DFT results

When Al2PAs (P3m1) (+3% biaxial strain in the (0001) plane) is calculated with PBE+D3(BJ), the energy relative to the unstrained cell is 20.66 meV/atom and the mean in-plane stress, positive in tension is 4.898 GPa.

We ran GLLB-SC on plumbous fluoride (PbF2) (P41212) and found that its calculated band gap is 6.93 eV. As measured, PbF2 (Fm-3m) has a band gap of 5.84 eV (298 K, reflectance).

We ran PET-OMat-S (machine-learned potential) on Rb2PdBr4 (P4/mmm) and found that its formation energy is -1.33 eV per atom.

When MoNiAl2 (Fm-3m) is calculated with PBE, the lowest optical phonon at the zone centre (negative if imaginary) is 177.0 cm⁻¹.

When PtLi2H4 (I4/mmm) is calculated with MACE-MPA-0+D3(BJ) (machine-learned potential), the bulk modulus is 38 GPa.

When Cs2LaTa2O8 (P4/mmm) (-1.6% uniaxial strain along [100]) is calculated with PBE (remark: doubtful: the average over energy may be far from the value at the Fermi level itself, and can even change the other way), the density of states within about 0.4 eV of the Fermi level is 0.379 states/eV per atom.

When CsSr2AsI2 (P-6m2) is calculated with PET-MAD-S 1.6 (machine-learned potential), the volume is 40.8 Å³ per atom.

We ran LDA on B2 AuTi (Pm-3m) and found that its density of states within about 0.2 eV of the Fermi level is 1.779 states/eV per atom, its mean Fermi velocity is 2.548 10⁵ m/s, its spin polarisation near the Fermi level is 10.01 % and its largest spin moment on one atom is 0.217 μB. In experiments on AuTi (Pmma), the ordered moment is 0.15 μB (for Ti, at 2 K, by neutron diffraction, on a polycrystal).

We ran SCAN on L10 MnPt and found that its net magnetic moment is 0.00 μB per atom.

We ran r2SCAN+rVV10 on rock-salt PbSe (Fm-3m) (started as Pnma) (remark: doubtful: it includes the strain energy of another functional's geometry) and found that its formation energy is -0.69 eV per atom. Experiment gives it a formation enthalpy of -25.1 kcal/mol (298 K, hot-zone calorimetry).

We ran LDA on hexagonal gallium mononitride ((0001) plane strained biaxially by +1%) and found that its calculated band gap is 1.85 eV. In experiments on unstrained GaN (wurtzite, P63mc), the band gap is 3.51 eV (2 K).

When hcp nickel (P63/mmc) ((0001) biaxial strain, ε∥ = +3%, ε⊥ = 0) is calculated with rSCAN, the density of states within about 0.2 eV of the Fermi level is 2.043 states/eV per atom, the spin polarisation near the Fermi level is -86.06 % and the largest spin moment on one atom is 0.744 μB. Measurements on unstrained Ni (Fm-3m) find an ordered moment of 0.62 μB (for Ni, neutron scattering).

We ran PBE on Bi4Mn2CaSr (P4mm) ([100] axis strained by +2.4%, remaining dimensions unchanged) (remark: not the ground state) and found that its spin polarisation near the Fermi level is -25.52 %, its largest spin moment on one atom is 3.813 μB, its energy relative to the unstrained cell is 3.386 meV/atom and its uniaxial stress, positive in tension is 1.635 GPa.

We ran r2SCAN on TaTiSi4 (F222) and found that its longest distance from Ta to its first shell of neighbours is 2.820 Å.

When Ga2In3PAs4 (R3m) is calculated with PET-OMat-S (machine-learned potential), the elastic constant C44 is 25.88 GPa, the Poisson's ratio (Hill average) is 0.268, the Vickers hardness (empirical estimate) is 4.414 GPa, the longitudinal speed of sound in a polycrystal is 4.264 km/s, the transverse speed of sound in a polycrystal is 2.402 km/s and the elastic Debye temperature is 266.2 K.

We ran LDA on trigonal tellurium (+2.4% axial strain in the [1-100] direction) (remark: without LO-TO splitting) and found that its highest zone-center phonon frequency is 126 cm⁻¹. Experimentally, unstrained Te (P3121) has a highest zone-centre phonon of 141.2 cm⁻¹ (powder, Raman).

We ran PBEsol on SiGe (C2/c) and found that its density is 3.927 g/cm³, its mean distance to the nearest neighbour is 2.376 Å, its lattice constant a is 7.840 Å, its lattice constant b is 7.840 Å, its lattice constant c is 6.786 Å and its β of the conventional cell is 125.2 °.

When B2 RuAl (Pm-3m) is calculated with PBE+rVV10L, the density of states within about 0.2 eV of the Fermi level is 0.805 states/eV per atom and the mean Fermi velocity is 5.499 10⁵ m/s.

When Hg2LaMg (Fm-3m) is calculated with r2SCAN, the density of states within about 0.2 eV of the Fermi level is 0.439 states/eV per atom and the mean Fermi velocity is 7.692 10⁵ m/s.

We ran PET-OMAD-S (machine-learned potential) on niobium(III) nitride (NbN) (P63mc) and found that its energy relative to the WC type structure is 471.3 meV/atom.

We ran PBE on TiHfLaKO6 (F-43m) (at 8 gigapascals) and found that its calculated band gap is 2.52 eV.

We ran PBEsol on Cd6S2Se3Te (P31m) (+1.2% axial strain in the [0001] direction) and found that its energy relative to the unstrained cell is 0.645 meV/atom and its uniaxial stress, positive in tension is 0.733 GPa.

We ran PBE+SOC on a two-dimensional crystal of SnSb2Te4 (biaxial in-plane strain ε = +0.8%) and found that its ionization potential is 4.95 eV.

We ran PBEsol on molybdenum monocarbide (MoC) (P3m1) and found that its density of states within about 0.4 eV of the Fermi level is 0.439 states/eV per atom.